{"formula": "NaCd2AlTe4", "sg": "I-42m", "xc": "r²SCAN", "compression modulus [GPa]": 34}
{"formula": "monoclinic In₂Ga₂SnTe₄", "sg": "C2, No. 5", "xc": "r2SCAN+rVV10", "compression modulus [GPa]": 31}
{"formula": "tetragonal NbMnFe₂Co₄", "sg": "I4/mmm, No. 139", "xc": "r²SCAN", "compression modulus [GPa]": 188}
{"formula": "defect chalcopyrite mercury gallium selenide", "xc": "r2SCAN+rVV10", "compression modulus [GPa]": 41, "measured": "bulk modulus 39 GPa (powder, high-pressure XRD to 13.2 GPa in methanol-ethanol)"}
{"formula": "cubic SiB₄P₃", "sg": "P4̄3m, No. 215", "xc": "r²SCAN", "compression modulus [GPa]": 161}
{"formula": "monoclinic PbCoGeO₄", "sg": "P2₁, No. 4", "xc": "r2SCAN+U", "compression modulus [GPa]": 50}
{"formula": "Cu4Hf3O8", "sg": "R-3m", "xc": "r2SCAN+U", "compression modulus [GPa]": 128}
{"formula": "monoclinic HoCu₃CrTi₃O₁₂", "sg": "P2/c, No. 13", "xc": "r2SCAN+U", "compression modulus [GPa]": 229}
{"formula": "ThBeB3", "sg": "P4/mbm", "xc": "r²SCAN", "compression modulus [GPa]": 157}
{"formula": "Y8CoAl7W8O48", "sg": "P1", "xc": "r2SCAN+rVV10", "compression modulus [GPa]": 197}
{"formula": "monoclinic CsRbZrTe₃", "sg": "P2₁/c, No. 14", "xc": "r²SCAN", "compression modulus [GPa]": 17}
{"formula": "hexagonal zirconium dibromide", "sg": "P6₃/mmc, No. 194", "xc": "r2SCAN+D4", "compression modulus [GPa]": 31}
{"formula": "tetragonal Be₃GeP₂Te₂", "sg": "P4̄m2, No. 115", "xc": "r2SCAN+rVV10", "compression modulus [GPa]": 76}
{"formula": "monoclinic PaTa₂B₃O₁₂", "sg": "C2/c, No. 15", "xc": "r²SCAN", "compression modulus [GPa]": 160}
{"formula": "hexagonal lutetium monoselenide", "sg": "P6̄m2, No. 187", "xc": "GGA-PBEsol", "compression modulus [GPa]": 87}
{"formula": "monoclinic RuIr₄Te₆Se₄", "sg": "C2/m, No. 12", "xc": "r2SCAN+rVV10", "compression modulus [GPa]": 107}
{"formula": "MgAgAs-type LuPtSb", "xc": "r²SCAN", "compression modulus [GPa]": 114}
{"formula": "BaPb3Fe2Nb2O12", "sg": "P42nm", "xc": "r²SCAN", "compression modulus [GPa]": 89}
{"formula": "YHf2N2", "sg": "R-3m", "xc": "r²SCAN", "compression modulus [GPa]": 184}
{"formula": "rhombohedral Cs₄CdBi₂", "sg": "R3̄m, No. 166", "xc": "r²SCAN", "compression modulus [GPa]": 9}
{"formula": "tetragonal In₆Ga", "sg": "P4/mmm, No. 123", "xc": "r²SCAN", "compression modulus [GPa]": 42}
{"formula": "cubic Ba₂SbBr", "sg": "Fd3̄m, No. 227", "xc": "r2SCAN+rVV10", "compression modulus [GPa]": 24}
{"formula": "orthorhombic hafnium carbodiimide", "sg": "Pnnm, No. 58", "xc": "r2SCAN+rVV10", "compression modulus [GPa]": 19}
{"formula": "tetragonal LaYB₄C₄", "sg": "P4/mbm, No. 127", "xc": "r²SCAN", "compression modulus [GPa]": 176}
{"formula": "rhombohedral ordered In₀.₅Al₀.₅As", "sg": "R3m, No. 160", "xc": "r2SCAN+rVV10", "compression modulus [GPa]": 68}
{"formula": "tetragonal ordered CdSe₀.₅S₀.₅", "sg": "I4̄2d, No. 122", "xc": "r²SCAN", "compression modulus [GPa]": 56}
{"formula": "tetragonal Na₅Sn₂Bi", "sg": "P4/mmm, No. 123", "xc": "r2SCAN+rVV10", "compression modulus [GPa]": 26}
{"formula": "monoclinic Ga₄OSe₄", "sg": "P2/m, No. 10", "xc": "r²SCAN", "compression modulus [GPa]": 19}
{"formula": "MnBeB3", "sg": "Cm", "xc": "r²SCAN", "compression modulus [GPa]": 242}
{"formula": "monoclinic PdUS₂", "sg": "P2₁/c, No. 14", "xc": "r²SCAN", "compression modulus [GPa]": 84}
{"formula": "orthorhombic nickel dioxide", "sg": "Pnnm, No. 58", "xc": "r2SCAN+U", "compression modulus [GPa]": 181}
{"formula": "orthorhombic SrZrTe₃", "sg": "Pnma, No. 62", "xc": "r2SCAN+rVV10", "compression modulus [GPa]": 39}